Simulation summary

MACE-MPA-0 (machine-learned potential) gives La2Pt3Zn3 in Amm2 (remark: without LO-TO splitting) a highest Γ-point phonon frequency of 156 cm^-1.

PET-MAD-S 1.6+D3(BJ) (machine-learned potential) gives C20H12As4S4 in C2/c (remark: without LO-TO splitting) a highest Γ-point phonon frequency of 3214 cm^-1.

MACE-MPA-0 (machine-learned potential) predicts that Cu2HgSnS2Te2 in Fmm2 (remark: without LO-TO splitting) has a highest Γ-point phonon frequency of 258 cm^-1.

rVV10 gives CrSeBr in C2/m (remark: without LO-TO splitting) a highest Γ-point phonon frequency of 277 cm^-1.

DFT-PBEsol gives Hf3TiPd12 in P-3m1 (remark: without LO-TO splitting) a highest Γ-point phonon frequency of 229 cm^-1.

PET-MAD-S 1.6 (machine-learned potential) predicts that Mg3HgTi4N8 in P1 (remark: without LO-TO splitting) has a highest Γ-point phonon frequency of 755 cm^-1.

PET-OMAD-S (machine-learned potential) predicts that Ta7Zn6 in R-3m (remark: without LO-TO splitting) has a highest Γ-point phonon frequency of 303 cm^-1.

SevenNet-0 (machine-learned potential) gives Sc3Cu4 in I4/mmm (remark: without LO-TO splitting) a highest Γ-point phonon frequency of 267 cm^-1.

DFT (LDA) gives CsMg4SbBi2 in P4/mmm (remark: without LO-TO splitting) a highest Γ-point phonon frequency of 271 cm^-1.

SevenNet-0 (machine-learned potential) gives Pu4YCo3 in I4/mcm (remark: doubtful: it relaxed to a cell whose proportions differ from the given one's by over 8%; without LO-TO splitting) a highest Γ-point phonon frequency of 247 cm^-1.

SevenNet-l3i5+D3(BJ) (machine-learned potential) gives CO2 in P4_2/mnm (remark: without LO-TO splitting) a highest Γ-point phonon frequency of 2314 cm^-1. Experimentally, CO2 (alpha-CO2 (cubic), Pa-3) has a highest zone-centre phonon of 2344 cm⁻¹ (film, 65 K, infrared transmission spectroscopy).

SevenNet-l3i5 (machine-learned potential) predicts that WHf3S4Se4 in R3m (remark: without LO-TO splitting) has a highest Γ-point phonon frequency of 320 cm^-1.